RPBE predicts that a (10-10)-oriented Nb4AlC3 surface [P63/mmc] has a RPBE adsorption energy of O of -1.808 eV. r²SCAN gives interstitial B in CaRu2B2 [I4/mmm] a single-atom boron binding energy in the host of -0.79 eV, a ΔV_rel(B_i) of -8.5 Å³ and a total magnetic moment of the cell with one extra B atom relative to the pristine cell of 0.00 μB. r²SCAN+rVV10 predicts that Lu2Pt [Pnma] has an average volume per atom of 22.7 Å3/atom. r²SCAN predicts that Ca2Pt3Si [R-3m] has a bulk modulus B of 136 GPa. r²SCAN gives a (20-1)-oriented Mg3NiGa3 surface [C2/m] (no spin) a surface energy σ of 0.80 J m-2. r²SCAN gives a (02-21)-oriented Zr2Zn3Al surface [R-3m] an electron work function of 3.96 eV. an optimally tuned hybrid with spin-orbit coupling gives Zn4TeSe3 [R3m] a theoretical energy gap of 1.74 eV. r²SCAN predicts that a (100)-oriented K2Pb2O3 surface [I213] has a surface energy σ of 0.47 J m-2. r²SCAN gives Y at infinite dilution in Ti2SiC MAX phase a dissolution energy of yttrium of 0.10 eV, a dissolution energy of yttrium at saturation of 1.80 eV and a volume change per Y solute atom of 12.4 Å³. HSE predicts that cubic strontium stannate [Pm-3m] has an average volume per atom of 13.3 Å3/atom. Experimentally, SrSnO3 (Pnma) has a volume of 13.13 Å³/atom (diffraction). HSE predicts that scheelite-type calcium selenate has a theoretical energy gap of 5.35 eV. r²SCAN predicts that YScO2 [R-3m] has a density ρ of 4.12 g/cm3, an energy above the lowest-energy combination of other phases of 68 meV/atom and an energy of cohesion of 6.62 eV/atom. r²SCAN gives a (010)-oriented Be15NiO16 surface [P1] a surface energy σ of 1.37 J m-2. r²SCAN predicts that a (211)-oriented Pt3Ge surface [I4/mcm] has an electron work function of 5.20 eV. GGA-PBEsol gives Ti3InC2 [P63/mmc] a bulk modulus B of 163 GPa. r²SCAN gives a (001)-oriented Ba2NbO4 surface [I4/mmm] a surface energy σ of 0.48 J m-2. HSE06+D3 gives AgCuAl2Te4 [I-4] an average volume per atom of 27.7 Å3/atom. r²SCAN predicts that a (010)-oriented Hf8C4N3 surface [C2/m] (remark: on the Hf2CN side of (010), O next to Hf, H to C and Hf) has a dissociation barrier of adsorbed H2O (r2SCAN) of 0.02 eV and a r2SCAN TS energy for H2O dissociation relative to the gas-phase molecule and clean surface of -0.718 eV. a fit to the RPA's screening (on r²SCAN's bands) predicts that Cd3Ga2Te6 [C2] has a reciprocal screening length of 1.14 Å⁻¹. r²SCAN+U+rVV10 predicts that CrTi2O5 [P-1] has a bulk modulus B of 208 GPa. r²SCAN gives TiTaSi [I4/mmm] a mean specific surface energy of the Wulff polyhedron of 2.16 J m-2, a Wulff shape flatness of 1, a particle elongation (Gibbs–Wulff construction) of 1.26, a Wadell sphericity of the Wulff polyhedron of 0.92 and a formation energy ΔE_f for a 5 nm crystallite of -0.329 eV/atom. r²SCAN+rVV10 predicts that Ca4ZnO5 [R-3m] has an average volume per atom of 12.7 Å3/atom. G0W0@r²SCAN predicts that Ba2WO3F4 [Cc] has a theoretical minimum direct gap minus fundamental gap from G0W0, excluding exciton binding of 0.00 eV. r²SCAN+rVV10 predicts that a (203)-oriented Sc2Te surface [C2/m] has an electron work function of 3.24 eV. RPBE gives a (011)-oriented Sc2CoAgSn2 surface [Pmc21] (slab: large) a ΔE_ads(OOH) at the RPBE level of 1.85 eV. r²SCAN predicts that a (001)-oriented orthorhombic Ti3Sn surface has an electron work function of 4.19 eV. the study of a defect (r²SCAN+rVV10, against HSE06's band edges) gives an interstitial chlorine atom in CdGa4Sb4S [R3m] a ΔH_f of the defect at E_F = E_VBM + E_g/2 in its most favorable growth limit of 1.78 eV and a formation energy of the interstitial with the Fermi level at midgap, referenced to the pure element of -0.16 eV. r²SCAN+rVV10 predicts that La4Mg3In [R-3m] has a particle elongation (Gibbs–Wulff construction) of 1.02, a Wulff shape flatness of 1, a mean specific surface energy of the Wulff polyhedron of 0.96 J m-2, a formation energy ΔE_f for a 5 nm crystallite of -0.021 eV/atom and a Wadell sphericity of the Wulff polyhedron of 0.94. HSE gives Ba3In2(AsO4)4 [P21/c] an average volume per atom of 15.2 Å3/atom. r²SCAN predicts that Mo3B4 [Immm] has an average volume per atom of 9.6 Å3/atom. r²SCAN gives LaIr2 [Fd-3m] a density ρ of 15.22 g/cm3, an energy above the lowest-energy combination of other phases of -116 meV/atom, an energy of cohesion of 6.84 eV/atom and a DOS(E_F) of 0.31 per eV per atom. B3LYP gives Cu8MgZn15Al8S32 [I-4] a net spin moment of 0.00 Bohr magnetons per atom.